Sr2ZnNBi [P21/m] / PBEsol / incompressibility: 46 GPa
MgMnP [P4/nmm], Sn at the Mg position, 1-in-8 replacement / r2SCAN / highest spin magnetic moment among all atomic sites: 3.164 μ_B
La2AuGa7 [P-4m2], neutral He in an interstitial position, relative to the pure elements, supercell of 30 atoms / r2SCAN+D4 (remark: doubtful: it includes the strain energy of another functional's geometry) / defect formation energy: 1.93 eV
Pb3Zn2S2Te3(010) surface [Cm], film thickness 8.2 Å / BEEF-vdW (remark: doubtful: it includes the strain energy of another functional's geometry) / surface energy: 0.25 J/m2
Hg3STe2(100) surface [I-4m2], film thickness 4.5 Å / HSE06 / computed minimum vertical band gap: 1.606 eV
Heusler MnFe2Ge(110) surface, film thickness 7.9 Å / PBEsol (remark: doubtful) / surface energy: 2.32 J/m2
Sr2SnO4(110) surface [Cmce], film thickness 13.0 Å / HSE06 / computed band gap: 4.00 eV; vs lab value: bulk Sr2SnO4 (Cmce): optical gap = 4.6 eV (roughly, at an unstated temperature, by optical absorption)
LaRu2Ga2 [I4/mmm], Au at the Ru position, 1-in-10 replacement / r2SCAN / ΔE_sub: -1.10 eV